Within HSE, Nb7Cr (Cmmm) is found to have a calculated E_gap of 0.00 eV.

ZnAlB4 (P6/mmm) (keeping the MgAlB4 lattice) was studied in HSE, where its calculated E_gap equals 0.00 eV.

defect chalcopyrite CdIn2Te4 (I-4) (at 3 GPa) was studied in HSE, where its calculated E_gap equals 1.68 eV. Measurements on CdIn2Te4 (I-4) at ambient pressure find a band gap of 1.27 eV (optical absorption).

Ca2Ag (I4/mmm) was studied in GGA-PBEsol, where its calculated E_gap equals 0.00 eV.

Within HSE, RhPdZnGe (P4mm) is found to have a calculated E_gap of 0.00 eV.

MgCd2Zn3Te6 (Pmm2) was studied in DD-RSH-CAM, where its calculated E_gap equals 2.36 eV.

Within HSE, MgWO4 (magnesium tungsten oxide) (I41/a) is found to have a calculated E_gap of 4.48 eV. In the lab, MgWO4 (P2/c) shows a band gap of 4.95 eV (77 K, excitation threshold of thermally stimulated luminescence).

Within MGGAC, Sn2MnTe4 (C2/m) is found to have a calculated E_gap of 0.00 eV.

Within HSE, Sr2AuAs (Fm-3m) is found to have a calculated E_gap of 0.80 eV.

NiCoS2 (P-4m2) was studied in rev-vdW-DF2 (remark: not the ground state), where its calculated E_gap equals 0.00 eV.

FeB (iron monoboride) (Cmcm) (+2.4% equibiaxial strain in (001)) was studied in HSE, where its calculated E_gap equals 0.00 eV. Experiment gives unstrained FeB (Pnma) a band gap of 0 eV (a metal, no gap).

Within r2SCAN0, KAs4O6I (P6/mmm) is found to have a calculated E_gap of 4.64 eV.

Within mTASK, Ba4RhAsBrCl (P2/m) is found to have a calculated E_gap of 1.92 eV.

Within r2SCAN+D3(BJ), Lu2O2Te (P-3m1) is found to have a calculated E_gap of 0.68 eV.

Cu3SnTe4 (I-42m) was studied in HSE, where its calculated E_gap equals 0.00 eV.

Ti4AuInC2 (P-6m2) was studied in HISS, where its calculated E_gap equals 0.00 eV.

delafossite YCuO2 (R-3m) (+1% equibiaxial strain in (11-20)) was studied in HSE, where its calculated E_gap equals 3.91 eV. Measurements on unstrained YCuO2 (phase not stated) find an optical gap of 3.5 eV.

Al4S4TeSe (Cm) was studied in HISS, where its calculated E_gap equals 1.87 eV.

InSiTe2S (C2) (at 1 GPa) was studied in rVV10, where its calculated E_gap equals 0.19 eV.

Within GW (G₀W₀@PBEsol), MgZn2Se2Te (Cm) is found to have a calculated E_gap of 1.50 eV.

In2GaPAs2 (I-4m2) was studied in TASK, where its calculated E_gap equals 1.08 eV.

Within GW (G₀W₀@HSE06), ScAuGe (F-43m) ([111] axis strained by +1.6%, remaining dimensions unchanged) is found to have a calculated E_gap of 0.40 eV.

ordered Al0.75In0.25P (Cm) was studied in HSE, where its calculated E_gap equals 2.44 eV.

Within r²SCAN, HgGa4P4Se (R3m) (-0.75% equibiaxial strain in (0001)) is found to have a calculated E_gap of 1.19 eV.

Ag2CdSiS4 (Pmn21) was studied in DD-PBE0, where its calculated E_gap equals 2.36 eV. When Ag2CdSiS4 (Pmn21) is measured, the band gap is 2.56 eV (powder, diffuse reflectance).

Within HSE, ordered Sn0.75Ge0.25O2 (R-3) is found to have a calculated E_gap of 2.64 eV.

Within HSE, KRbCa2AsSb (P4mm) is found to have a calculated E_gap of 2.02 eV.

BaSrSeTe (R3m) was studied in SCAN+rVV10, where its calculated E_gap equals 2.00 eV.

Within r2SCAN+SOC, Cu2MgSiSeTe3 (Cm) is found to have a calculated E_gap of 0.93 eV.

ScAgSe2 (P-3m1) was studied in PBE0, where its calculated E_gap equals 2.01 eV.

Within HSE, NbAu3 (P63/mmc) (keeping the NbPd3 lattice) is found to have a calculated E_gap of 0.00 eV.

K2NiF4-type C2S (I4/mmm) was studied in GGA-PBEsol, where its calculated E_gap equals 4.26 eV.